DFT results

## Cs<sub>2</sub>AgScI<sub>6</sub> [No. 225]
r²SCAN+rVV10 results
volume: 40 Å³/atom

## Ni<sub>4</sub>CdSi [No. 123]
r2SCAN results
volume: 14 Å³/atom

## CsBi<sub>2</sub>BS<sub>5</sub> [No. 12], without spin polarization
r²SCAN+rVV10 results
volume: 26 Å³/atom

## TmAg4Zn [R3m]
r2SCAN results
volume: 18 Å³/atom

## (C4H8O2)(C2I2) [C2/m]
r²SCAN+D4 results
volume: 13 Å³/atom

## PtSnS [No. 31]
PBE results
volume: 21 Å³/atom

## CsLiSi<sub>2</sub> [No. 122]
r2SCAN results
volume: 33 Å³/atom

## TiFe5Si4 [Immm]
PBE results
volume: 11 Å³/atom

## OH<sub>2</sub>Br<sub>2</sub> [No. 4]
optB86b-vdW results
volume: 19 Å³/atom

## AgPbF<sub>8</sub> [No. 10]
r2SCAN results
volume: 14 Å³/atom

## K<sub>2</sub>NaAlAs<sub>2</sub> [No. 72]
r2SCAN results
volume: 27 Å³/atom

## CrAsO<sub>4</sub> [No. 14]
r2SCAN results
volume: 10 Å³/atom

## KCr<sub>3</sub>Se<sub>3</sub>S<sub>2</sub> [No. 12]
PBE results
volume: 21 Å³/atom

## PbScO2F [Imma]
r2SCAN results
volume: 14 Å³/atom

## K<sub>2</sub>LiTlCl<sub>6</sub> [No. 225]
r2SCAN results
volume: 27 Å³/atom

## K<sub>4</sub>V<sub>13</sub>O<sub>8</sub>F<sub>14</sub> [No. 65]
r²SCAN+U results
volume: 13 Å³/atom

## RbNaO [P4/nmm]
r²SCAN+rVV10 results
volume: 17 Å³/atom

## TiWP<sub>2</sub> [No. 187]
PBE results
volume: 15 Å³/atom

## As2O3 [P321]
r²SCAN+D4 results
volume: 18 Å³/atom
expt.: As2O3 (P21/c): volume 15.74 Å³/atom (diffraction)

## Cu<sub>4</sub>Mn<sub>7</sub>O<sub>16</sub> [No. 6]
r2SCAN results
volume: 10 Å³/atom

## O'3-NaNiO2 [C2/m]
r²SCAN+U+rVV10 results
volume: 10 Å³/atom
expt.: volume 9.98 Å³/atom (diffraction)

## LaRhAs [No. 109]
r2SCAN results
volume: 22 Å³/atom
expt.: volume 21.84 Å³/atom (diffraction)

## TbAu2Pb5 [Amm2]
r2SCAN results
volume: 29 Å³/atom

## BaHf<sub>2</sub>O<sub>5</sub> [No. 65]
r2SCAN results
volume: 14 Å³/atom

## Cu2HgSiS4 [Pmn21]
r2SCAN results
volume: 19 Å³/atom

## Ti<sub>2</sub>RuAu<sub>2</sub> [No. 139], without spin polarization
r2SCAN results
volume: 16 Å³/atom

## BaFeF<sub>4</sub> [No. 140]
r²SCAN+U results
volume: 17 Å³/atom
expt.: BaFeF4 (Cmc21): volume 15.33 Å³/atom (diffraction)

## Na2SnP4O12 [P4/n]
r2SCAN results
volume: 13 Å³/atom

## KC<sub>6</sub>F [No. 187]
r²SCAN+rVV10 results
volume: 12 Å³/atom

## CaHg<sub>2</sub> [No. 191]
r2SCAN results
volume: 25 Å³/atom

## LuAsOBr [No. 164]
r²SCAN+rVV10 results
volume: 21 Å³/atom

## Sr<sub>3</sub>LaCrTc<sub>3</sub>O<sub>12</sub> [No. 1]
r2SCAN results
volume: 12 Å³/atom